DFT results

## Zn4VN4 in P-43m, No. 215
DFT-PBEsol results
average volume per atom: 11 Å^3/atom

## tetragonal WSi2 in I4/mmm, No. 139, +1% biaxial strain in the (001) plane
DFT-PBEsol results
average volume per atom: 14 Å^3/atom
experiment: unstrained WSi2 (I4/mmm): volume = 13.48 Å³/atom (diffraction)

## MnVO3 in R-3, No. 148, at 3 GPa
DFT-PBE results
average volume per atom: 10 Å^3/atom

## BN in F-43m, No. 216, at 1.5 GPa
DFT-PBE results
average volume per atom: 6 Å^3/atom
experiment: BN (F-43m) at ambient pressure: volume = 5.91 Å³/atom (diffraction)